PbCd3Zn2Se6 [Cm] by WC (remark: doubtful: it includes the strain energy of another functional's geometry) -> formation energy -0.52 eV per atom
intermetallic TaPd [#129] by PBEsol -> formation energy -0.37 eV per atom
intermetallic ZnAu3 [#221] by LDA (remark: without LO-TO splitting) -> highest zone-center phonon frequency 159 cm⁻¹
ZnAs [Pbca], at 12 GPa by PBEsol -> calculated band gap 0.18 eV [measured: ZnAs (Pbca) at ambient pressure: band gap 0.9 eV (diffuse reflectance)]
intermetallic NbMnRu2 [#123] by PBEsol (remark: without LO-TO splitting) -> highest zone-center phonon frequency 257 cm⁻¹
Ca2PdAu [Fm-3m], -1% biaxial strain in the (110) plane by r2SCAN -> density of states within about 0.2 eV of the Fermi level 0.463 states/eV per atom, mean Fermi velocity 6.986 10⁵ m/s, energy relative to the unstrained cell 1.361 meV/atom, mean in-plane stress, positive in tension -0.973 GPa
intermetallic RuAl [#141] by PBEsol -> resistivity times mean free path, ρλ (in the basal plane) 6.973 10⁻¹⁶ Ω m², resistivity times mean free path, ρλ (along c) 14.56 10⁻¹⁶ Ω m²
Li2BiSbSe4 [#10] by rev-vdW-DF2 (remark: without LO-TO splitting) -> highest zone-center phonon frequency 240 cm⁻¹
intermetallic LuIrCoIn [#216] by SevenNet-l3i5 (machine-learned potential) -> formation energy -0.40 eV per atom
ZnSiN2 [#166], ε_[11-20] = +1%, uniaxial by LDA -> volume 8.4 Å³ per atom
Co2HfSi2 [I4/mmm], -3% biaxial strain in the (100) plane by LDA -> density of states within about 0.2 eV of the Fermi level 0.553 states/eV per atom
Hf2Pb2CGe3 [#25] by HSE06 -> density of states within about 0.2 eV of the Fermi level 0.407 states/eV per atom